Computed values

[DFT-HSE06] GeSSe, 2D slab, on the lattice of SnSSe (remark: doubtful): E_vac − E_VBM = 7.18 eV
[PBE+D3(BJ)] 2H-WSe2 [P63/mmc], +1.2% biaxial strain in the (0001) plane: calculated energy band gap = 0.84 eV [expt.: unstrained WSe2 (layer-type, P63/mmc): band gap = 1.2 eV]
[DFT-PBEsol] Pd3Nb2S8 [Pbam]: calculated min. direct gap = 0.858 eV
[DFT-PBE] ordered In0.5Ga0.5N [#26], -1.5% uniaxial strain along [001], other dimensions held: average nearest-neighbor distance = 2.012 angstrom, smallest first-neighbour distance of indium = 2.141 angstrom, maximum first-shell bond length around indium = 2.176 angstrom
[HSE06@PBE] SiC3 [#115]: calculated min. direct gap = 2.839 eV
[PET-MAD-S 1.6 (machine-learned potential)] C49-TiSi2, +1% biaxial strain in the (010) plane: average volume per atom = 14.3 A^3/atom [expt.: unstrained TiSi2 (Fddd): volume = 14.14 Å³/atom (diffraction)]
[MACE-MPA-0 (machine-learned potential)] Au4HfS4 [#121]: wavenumber of the lowest-lying optical phonon at the Brillouin zone centre (negative if imaginary) = -39.93 cm⁻¹
[DFT-PBE] NbVO5 [Cm], -1.5% biaxial strain in the (001) plane: total energy per atom referenced to zero strain = 5.456 meV atom⁻¹, mean in-plane normal stress in the tension-positive convention = -4.221 GPa